{"formula": "Sn4As3", "sg": "R-3m", "xc": "r²SCAN", "bulk modulus K [GPa]": 50}
{"formula": "CoZr6As2", "sg": "P-62m", "xc": "PBEsol", "magnetic moment per atom [μB per atom]": 0.00}
{"formula": "Be2MgSe3", "sg": "Cc", "xc": "HSE06", "theoretical Eg^dir [eV]": 3.86}
{"formula": "AlSiTe3", "sg": "P-31m", "xc": "r²SCAN", "magnetic moment per atom [μB per atom]": 0.00}
{"formula": "Sr3Sb2Te2S4", "sg": "R-3m", "xc": "r²SCAN", "bulk modulus K [GPa]": 29}
{"formula": "FeNi2O4", "sg": "Fd-3m", "xc": "r2SCAN+U", "atomic volume [Å^3/atom]": 10.1}
{"formula": "Zr5HfN5", "sg": "C2/m", "case": "S in an interstitial position", "xc": "r²SCAN", "difference in total cell magnetic moment (with minus without one interstitial S atom) [Bohr magnetons]": 0.00}
{"formula": "ZnRh4Sc3", "sg": "R-3m", "xc": "r²SCAN", "magnetic moment per atom [μB per atom]": 0.00}
{"formula": "GaAs", "sg": "I4/mmm", "xc": "r2SCAN+rVV10", "atomic volume [Å^3/atom]": 19.6, "experiment": "GaAs (F-43m): volume = 22.59 Å³/atom (diffraction)"}
{"formula": "MoTa2SeS5", "sg": "Cm", "xc": "r2SCAN+rVV10", "atomic volume [Å^3/atom]": 19.4}
{"formula": "RuReTi2", "sg": "Fm-3m", "xc": "r²SCAN", "magnetic moment per atom [μB per atom]": 0.00}
{"formula": "GaNiTa4", "sg": "I422", "xc": "r²SCAN", "bulk modulus K [GPa]": 215}
{"formula": "Pd5Mg4Na", "sg": "P4/mmm", "xc": "PBEsol", "crystallographic density Dx [g cm⁻³]": 6.74, "energy relative to competing phases [meV atom⁻¹]": 36, "electronic density of states at the Fermi level N(EF) [per eV per atom]": 0.26}
{"formula": "alpha-Hg3K2Ge2S8", "xc": "r²SCAN", "bulk modulus K [GPa]": 20}
{"formula": "GdGaF6", "sg": "R-3", "xc": "r2SCAN+U, at the ground state's structure", "estimated EC − E_5d(Ce³⁺) [eV]": 0.65}
{"formula": "CdLu2S4 thiospinel", "xc": "r²SCAN", "lowest antisite pair formation energy [eV]": 1.32}
{"formula": "Sr3Ga3Ge2TaO14", "sg": "P321", "case": "(20-21) surface", "xc": "r²SCAN", "surface energy σ [J/m2]": 1.23}
{"formula": "Ag3GeTe4", "sg": "I-42m", "case": "(213) surface", "xc": "r2SCAN+rVV10", "surface energy σ [J/m2]": 0.47}
{"formula": "MnK2O4", "sg": "Pnma", "case": "(001) surface", "xc": "r²SCAN", "work function Φ [eV]": 3.65}
{"formula": "CsCl-type LaIn", "sg": "Pm-3m", "case": "(110) surface", "xc": "r²SCAN", "r²SCAN adsorption energy E_ads of molecularly adsorbed H2 [eV]": -0.12}
{"formula": "Mo12YGd7O48", "sg": "Cm", "xc": "r²SCAN", "remark": "the magnetic order is undecided", "maximum atomic magnetic moment μ_max [Bohr magnetons]": 6.86, "net magnetization [T]": 0.07, "energetic preference for ferromagnetism over the lowest-lying alternative ordering [meV per magnetic atom]": 0.0}
{"formula": "beta-Sr2SiO4", "sg": "P21/c", "case": "neutral Si-site vacancy, Si-rich", "xc": "r²SCAN", "formation enthalpy [eV]": 12.38}
{"formula": "CuFe", "sg": "P4/mmm", "case": "(101) surface", "xc": "r²SCAN", "O adsorption energy (r2SCAN) [eV]": -0.559}
{"formula": "microcline (AlKSi3O8)", "case": "neutral O-site vacancy, O-rich", "xc": "r²SCAN", "formation enthalpy [eV]": 5.67}